First-principles data

[DFT-PBEsol] Mg2CdO3 in Immm, -1.5% (001) biaxial strain: lattice parameter a = 3.039 Å, cell length b = 4.381 Å, c-axis lattice parameter = 9.475 Å, D_calc = 5.503 g/cc, mean NN distance = 2.100 Å, minimum first-shell coordination distance d_min of Cd = 2.190 Å
[DFT-PBE] brookite TiO2 in Pbca, +1.6% biaxial strain in the (010) plane: lattice parameter a = 5.248 Å, cell length b = 9.097 Å, c-axis lattice parameter = 5.584 Å, D_calc = 3.980 g/cc, mean NN distance = 1.885 Å, minimum first-shell coordination distance d_min of O = 1.860 Å; vs experiment: TiO2 (Pbca): a = 5.145, b = 9.184, c = 5.447 Å (diffraction, on the paper's own axes); unstrained TiO2 (brookite, Pbca): density = 4.17 g/cm³ (theoretical density)
[DFT-PBEsol] HfSnSi2O8 in I-4m2: lattice parameter a = 6.562 Å, c-axis lattice parameter = 6.025 Å, D_calc = 6.163 g/cc, mean NN distance = 1.721 Å, minimum first-shell coordination distance d_min of Sn = 2.107 Å, largest Sn–ligand distance in the first coordination shell = 2.269 Å
[DFT-PBEsol] LiVO2 in R-3m, [0001] axis strained uniaxially by -2%: lattice parameter a = 2.775 Å, c-axis lattice parameter = 14.59 Å, D_calc = 4.600 g/cc, mean NN distance = 2.001 Å, minimum first-shell coordination distance d_min of V = 1.990 Å, largest V–ligand distance in the first coordination shell = 1.990 Å; vs experiment: unstrained LiVO2 (R-3m): a = 2.83, c = 14.87 Å (298 K), density = 4.4 g/cm³
[DFT-PBE] PbCd3Se2Te2 in R3m: lattice parameter a = 4.274 Å, c-axis lattice parameter = 41.92 Å, D_calc = 7.194 g/cc, mean NN distance = 2.970 Å
[DFT-PBEsol] Mo3S4Se2, 2D sheet: lattice parameter a = 3.182 Å, cell length b = 16.52 Å, mean NN distance = 2.417 Å, thickness d from the bottommost to the topmost atom = 3.285 Å
[rVV10] NiPS3 in C2/m, +1.5% (001) biaxial strain: lattice parameter a = 5.961 Å, cell length b = 10.33 Å, c-axis lattice parameter = 6.591 Å, D_calc = 3.190 g/cc, mean NN distance = 2.157 Å, minimum first-shell coordination distance d_min of Ni = 2.485 Å; vs experiment: NiPS3 (monoclinic layered, C2/m): a = 5.811, b = 10.089, c = 6.628 Å (on the paper's own axes)
[rev-vdW-DF2] Ge2Ga2Te5 in P-3m1: lattice parameter a = 4.122 Å, c-axis lattice parameter = 16.61 Å, D_calc = 6.268 g/cc, mean NN distance = 2.841 Å, minimum first-shell coordination distance d_min of Ga = 2.747 Å, largest Ga–ligand distance in the first coordination shell = 3.092 Å